Computed values

* ZnTe (zinc telluride), -0.5% equibiaxial strain in (001): r²SCAN+D3(BJ)+SOC cell volume per atom 27.9 Å^3/atom [experiment: unstrained ZnTe (F-43m): volume 28.22 Å³/atom (diffraction)]
* L12 Ni3Si, +4.5% shear, axes [110] and [001]: optB86b-vdW N(E) within ~0.2 eV of EF 0.564 states/eV per atom, average band velocity magnitude at EF 1.496 10⁵ m/s, energy relative to the unstrained structure 9.055 meV atom⁻¹, shearing stress 6.080 GPa
* HgSnSe (mercury tin selenide) [Cmme, #67]: HISS+SOC N(E) within ~0.2 eV of EF 0.093 states/eV per atom
* SrMgPdSi2 (strontium magnesium palladium silicide) [I-4m2, #119]: r2SCAN theoretical density 4.610 g/cm^3, average distance from each atom to its closest neighbor 2.649 Å, lattice parameter along the a axis 4.269 Å, cell length c 10.85 Å, ⟨d⟩ from the Pd site to its 4 NNs 2.623 Å
* CrCoPd2 [P4/mmm]: r²SCAN+SOC theoretical band-gap energy 0.00 eV
* InSbS3 [Cmc21, #36]: rVV10 theoretical band-gap energy 0.64 eV
* NbCrC2 (niobium chromium carbide) [P4/mmm, #123]: r2SCAN magnetic moment 0.63 Bohr magnetons per atom
* C [Fd-3m, #227], -1.2% equibiaxial strain in (110): CAM-B3LYP theoretical band-gap energy 8.57 eV [experiment: unstrained C (diamond, Fd-3m): band gap 5.5 eV]